First-principles data

rhombohedral ordered GaAl0.5In0.5O3 in No. 146
functional: PBE
volume: 10 Å³ per atom

orthorhombic NbNi3 in No. 59
functional: r2SCAN
volume: 12 Å³ per atom
experimental value: volume = 12.44 Å³/atom (diffraction)